formula & symmetry & measured & theory & result \\
\hline
tribarium tungstate & R$\bar{3}$c, #167 & - & DFT-r2SCAN & mean atomic volume 18.0 Å3/atom \\
NpPt$_{2}$Ge$_{2}$ & Fmmm, #69 & - & DFT-r2SCAN & mean atomic volume 19.1 Å3/atom \\
KLiMn$_{2}$O$_{4}$ & C2/m, #12 & - & r²SCAN+U+rVV10 & net magnetic moment μ 0.00 μ_B/atom \\
EuNiGa$_{4}$ & Cmcm, #63 & - & DFT-r2SCAN & rigidity modulus 52.5 GPa; Young modulus 129 GPa \\
BaH(NH$_{2}$) & C2/m, #12 & - & DFT-r2SCAN & density ρ 3.33 g cm⁻³; energy above the lowest-energy combination of other phases 34 meV per atom; E$_{coh}$ per atom 3.36 eV atom⁻¹ \\
HfNbB$_{3}$ & Cmcm, #63 & - & DFT-r2SCAN & net magnetic moment μ 0.00 μ_B/atom \\
CaAl$_{2}$Ge$_{2}$ & P$\bar{3}$m1, #164 & - & DFT-PBE & rigidity modulus 38 GPa; Young modulus 93 GPa \\
AgBiPd$_{2}$O$_{6}$ & Cmmm, #65 & - & r²SCAN+rVV10 & mean atomic volume 12.5 Å3/atom \\
titanium dioxide & P$\bar{3}$1m, #162 & TiO2 (anatase, I41/amd): smallest direct gap = 3.5 eV; TiO2 (tetragonal): density = 4.27 g/cm³ & r²SCANh & theoretical minimum direct energy gap 3.26 eV; density ρ 4.38 g cm⁻³ \\
NaSr$_{4}$B$_{3}$N$_{6}$ & Im$\bar{3}$m, #229 & density = 3.754 g/cm³ (cubic, calculated from X-ray cell) & DFT-r2SCAN & density ρ 3.80 g cm⁻³; energy above the lowest-energy combination of other phases -66 meV per atom; E$_{coh}$ per atom 5.22 eV atom⁻¹ \\
K2MoCl6 & I4/mmm & - & r²SCAN+U+rVV10 & net magnetic moment μ 0.00 μ_B/atom \\
platinum dioxide & I4$_{1}$/amd, #141 & PtO2 (P-3m1): band gap = 1.3 eV (film, optical) & HSE06+D3 & theoretical band gap E$_{g}$ 0.53 eV \\
CeZrAs$_{4}$ & Pmc2$_{1}$, #26 & - & DFT-r2SCAN & formation enthalpy -1.01 eV atom⁻¹ \\
BaCdSb2 & Imm2 & - & DFT-HSE06 & theoretical band gap E$_{g}$ 0.38 eV \\
CsCoO2 & C2 & - & r²SCAN+U & mean atomic volume 18.9 Å3/atom \\
ScTiNi$_{2}$C$_{4}$ & P4mm, #99 & - & DFT-r2SCAN & net magnetic moment μ 0.00 μ_B/atom \\